Simulation summary

Task: estimate the PBE+D3 result for cubic BAs (F-43m) (+2.25% biaxial strain in the (001) plane, other dimensions held).
Answer: calculated E_g 0.91 eV
Experiment gives unstrained BAs (F-43m) a band gap of 1.8 eV (approximate value).

Q: What does PBEsol give for AlB2P2As (I-4m2)?
A: The calculated E_g is 0.44 eV.

Task: estimate the HSE06+D3(BJ) result for antifluorite Na2Se (Fm-3m).
Answer: calculated E_g 3.03 eV

Task: estimate the HSE06 result for tetragonal GeSiC2 (P-4m2).
Answer: calculated E_g 2.32 eV

Q: What does r²SCAN give for cubic Ni2LiSi (Fm-3m)?
A: The calculated E_g is 0.00 eV.

Q: What does HSE06@PBE give for MgGeN2 (R-3m) (-1.5% biaxial strain in the (0001) plane)?
A: The calculated E_g is 3.76 eV.
Experimentally, MgGeN2 (Pna21) has a band gap of 4.28 eV (film, optical transmittance).

Q: What does HSE06@PBE give for magnesium oxide (+2% biaxial strain in the (111) plane)?
A: The calculated E_g is 6.05 eV.
In the lab, unstrained MgO (Fm-3m) shows a band gap of 7.6 eV.

Task: estimate the PBE result for hexagonal PtMg (P-6m2) (on the lattice of LiPt).
Answer: calculated E_g 0.00 eV

Task: estimate the PBEsol result for fluorite cadmium fluoride.
Answer: calculated E_g 2.88 eV
Experiment gives CdF2 (Fm-3m) a band gap of 7.8 eV (an indirect gap, at an unstated temperature).

Q: What does HSE06 give for cubic AuScGe (F-43m)?
A: The calculated E_g is 0.81 eV.

Task: estimate the PBEsol result for hexagonal AlSrSi (P-6m2).
Answer: calculated E_g 0.00 eV
Experimentally, AlSrSi (phase not stated) has a band gap of 0 eV (a metal, no gap).

Q: What does HSE06 give for tetragonal lithium gallate (I4_1/amd)?
A: The calculated E_g is 5.25 eV.
Experimentally, LiGaO2 (Pna21) has a band gap of 5.6 eV (powder, optical band gap).

Q: What does PW91 give for 2H-aluminum phosphide?
A: The calculated E_g is 1.95 eV.
In experiments on AlP (F-43m), the band gap is 2.45 eV (300 K, indirect).

Q: What does PBEsol give for tetragonal TaTi2ZrN4 (P4mm)?
A: The calculated E_g is 0.00 eV.

Task: estimate the LAK result for cubic potassium tantalate (Pm-3m) (+2% biaxial strain in the (001) plane, other dimensions held).
Answer: calculated E_g 2.62 eV
In the lab, KTaO3 (Pm-3m) shows a band gap of 3.6 eV (n-type).

Task: estimate the PBEsol result for Ge3C (P-4m2).
Answer: calculated E_g 0.00 eV

Task: estimate the HSE06@PBE result for rhombohedral MgGeO2 (R-3m).
Answer: calculated E_g 1.87 eV

Task: estimate the PBEsol result for AuIn2 (Fm-3m) (-2% uniaxial strain along [110]).
Answer: calculated E_g 0.00 eV
When unstrained AuIn2 (Fm-3m) is measured, the band gap is 0 eV (a metal, no gap).

Q: What does AM05 give for trigonal Zn2CaSb2 (P-3m1)?
A: The calculated E_g is 0.00 eV.
In the lab, it shows a band gap of 0.26 eV (polycrystal, thermal gap from the Seebeck maximum).

Task: estimate the PBE0@PBE result for trigonal PdRb2C2 (P-3m1).
Answer: calculated E_g 3.17 eV
Experiment gives it an optical gap of 2.77 eV (at the absorption edge's inflection point, at an unstated temperature, by diffuse reflectance, on a powder).

Task: estimate the WC result for ZnO (F-43m).
Answer: calculated E_g 0.60 eV
In experiments on ZnO (F-43m), the band gap is 3.27 eV (zinc blende).

Q: What does PBEsol give for rock-salt NbC (Fm-3m) (at 1.5 GPa)?
A: The calculated E_g is 0.00 eV.
As measured, NbC (Fm-3m) at ambient pressure has a band gap of 0 eV (a metal, no gap).

Q: What does PBE give for delafossite copper indium oxide (R-3m)?
A: The calculated E_g is 0.28 eV.

Task: estimate the mBJ result for beta-tin telluride (remark: doubtful: the gap is so narrow that the bands may be crossed or inverted).
Answer: calculated E_g 0.11 eV
Measurements on it find a band gap of 0.18 eV.